Computed values

Re_{Al} (4-fold site) in brownmillerite dicalcium aluminate (1 in every 8 substituted) was studied in HSE06 hybrid DFT (remark: doubtful: two programs disagree under PBEsol), where its max. atomic spin moment m_s equals 0.942 μB. VW4O12 (I4/mmm) was studied in HSE06 hybrid DFT, where its max. atomic spin moment m_s equals 2.043 μB. A (110) slab of Ga2V2O7 (C2/m) (9.7 Å thick) was studied in HSE06 hybrid DFT, where its max. atomic spin moment m_s equals 1.397 μB. Within GGA-PBEsol, potassium hexafluoroosmate(V) (R-3m) is found to have a max. atomic spin moment m_s of 2.073 μB and a median of the energy distribution of optical transitions of 9.501 eV. Cr_{i} (q = 0) in Ba2ZrCrO6 (I4/mmm) (supercell of 30 atoms) was studied in r2SCAN meta-GGA (remark: doubtful), where its max. atomic spin moment m_s equals 2.975 μB. Within r²SCAN+rVV10, potassium hexafluoroiridate(V) (R-3m) is found to have a max. atomic spin moment m_s of 1.058 μB. Within r2SCAN meta-GGA, Ca3RuO6 (R-3) is found to have a max. atomic spin moment m_s of 1.306 μB. A (110) slab of TiMnIrGe (F-43m) (8.4 Å thick) was studied in HSE06 hybrid DFT, where its max. atomic spin moment m_s equals 4.144 μB. Within HSE06 hybrid DFT, chromium(III) selenide (P-31c) is found to have a max. atomic spin moment m_s of 3.119 μB. Experimentally, Cr2Se3 (R-3) has an ordered moment of 2.6 μB (for Cr, 6.5 K, quoted from the magnetic structure study of Adachi et al.). A sheet of VPt2SSe5 was studied in GAM, where its max. atomic spin moment m_s equals 1.453 μB. P_{Se} (next to 2 Hf and 1 V) in Hf2ZrV2Se10 (C2/m) (5% P doping) was studied in r2SCAN meta-GGA, where its max. atomic spin moment m_s equals 1.481 μB. Se_{I} (site 1 of 2) in S4O15I2 (P1) (25% Se doping) was studied in TASK (remark: doubtful: differences from other cells or methods may come from unequal k-meshes, smearings or other settings), where its max. atomic spin moment m_s equals 0.570 μB. SmRhO3 (Pnma) was studied in PBEsol+U+SOC, where its max. atomic spin moment m_s equals 4.875 μB and its maximum on-site orbital magnetic moment (absolute value) equals 2.673 μB. Within MS1, a (001) slab of Ca3FeN3 (Cmcm) (7.4 Å thick) is found to have a max. atomic spin moment m_s of 2.280 μB. K2SrNiN6O12 (Fm-3) was studied in PBEsol+U, where its max. atomic spin moment m_s equals 1.567 μB. Within r²SCAN+D3(BJ), v_{O} (q = 0) (next to 1 Nb) in VNbW2O10 (P4mm) (supercell of 28 atoms) is found to have a max. atomic spin moment m_s of 0.956 μB. MnPbTeO6 (P312) was studied in WC (remark: not the ground state), where its max. atomic spin moment m_s equals 2.614 μB. Within AM05, Rb2MnBr4 (I4/mmm) is found to have a max. atomic spin moment m_s of 4.313 μB. Within GGA-PBEsol, N substituting for O (site 1 of 2) in Sc2CoSnO6 (R3) (1 in 24) is found to have a max. atomic spin moment m_s of 2.599 μB. Within SOGGA, a (100) slab of Sr2CuGe2O7 (P-421m) (8.3 Å thick) is found to have a max. atomic spin moment m_s of 0.513 μB. BaNi4O8 (R-3m) was studied in HSE06 hybrid DFT, where its max. atomic spin moment m_s equals 1.714 μB. A neutral Al vacancy (site 7 of 7) in InAl7P5As3 (Cm) (32-atom cell) was studied in r2SCAN meta-GGA (remark: doubtful: the cell, or its vacuum, may be too small for this result), where its max. atomic spin moment m_s equals 0.243 μB. Within HSE06 hybrid DFT, a (11-20) slab of corundum-type vanadium sesquioxide (R-3c) (7.2 Å thick) is found to have a max. atomic spin moment m_s of 1.734 μB. A 2D slab of CoC4N2H4Cl2 was studied in PBEsol+SOC, where its max. atomic spin moment m_s equals 2.505 μB and its maximum on-site orbital magnetic moment (absolute value) equals 0.346 μB. V2SnO6 (P-31m) was studied in HSE06 hybrid DFT, where its max. atomic spin moment m_s equals 0.984 μB. Within r2SCAN meta-GGA, Pt_{Fe} (site 2 of 2) in Mn3Fe4 (R3) (1 in every 20 substituted) (remark: doubtful: the cells may be in different spin or electronic states, so their differences needn't come from the stated change) is found to have a max. atomic spin moment m_s of 3.714 μB. V_{P} (q = 0) in Al4P2AsSb (Amm2) (supercell of 48 atoms) was studied in HLE17, where its max. atomic spin moment m_s equals 0.120 μB. Within HSE06 hybrid DFT, cobalt(II) hexafluoroantimonate (P-1) is found to have a max. atomic spin moment m_s of 2.747 μB. A (11-20) slab of copper chromium disulfide (R3m) (5.2 Å thick) was studied in r2SCAN meta-GGA, where its max. atomic spin moment m_s equals 3.269 μB. Within r2SCAN meta-GGA, a (110) slab of CaIrO3-type NaCoF3 (11.4 Å thick) is found to have a max. atomic spin moment m_s of 2.687 μB. Within HISS, a (11-20) slab of KPrO2 (R-3m) (3.6 Å thick) (remark: doubtful: the result may have an error that comes from the set-up or the analysis) is found to have a max. atomic spin moment m_s of 1.815 μB. Within r2SCAN meta-GGA, MgCrP2O7 (C2) is found to have a max. atomic spin moment m_s of 3.382 μB.